First-principles data

LaSrLiCl$_{6}$ in P3, No. 143; r²SCAN, of the electrons alone, at long wavelengths; birefringence: 0.030; refractive index: 1.835
ZnAgCa in Pnma, No. 62; r²SCAN, for the best-conducting or the mean polarisation (remark: above a zero of ε1 at 4.37 eV that is too damped to count); energy of the lowest plasmon for the best-conducting or the mean polarisation: 9.09 eV
CeCs$_{2}$Br$_{6}$ in Fm$\bar{3}$m, No. 225; r²SCAN+rVV10; formation energy: -2.0 eV/atom
PbSb2O6 in P-31m; HSE06; calculated least direct gap: 3.86 eV; density: 6.84 g/cm³; energy above competing phases: -108 meV/atom
CsCl-type TlCa in Pm$\bar{3}$m, No. 221, wavelength: 633, thickness: 10; r²SCAN+rVV10; least plasma energy over polarisations: 6.73 eV; reflectance at 633 nm: 79 %; plasmonic quality −ε1/ε2 at 633 nm: 1.92; lightness L*: 85; redness a*: 4; yellowness b*: 19
Ca(ClO2)2 in C2; HSE06, on the structure from r²SCAN; electronic permittivity in HSE06: 2.53
AuSr$_{2}$N in Cmcm, No. 63; r2SCAN; volume: 23 Å³/atom; vs measured: volume 23.61 Å³/atom (diffraction)
YbLa$_{2}$ in Immm, No. 71; r2SCAN; net magnetic moment: 0.0 μB/atom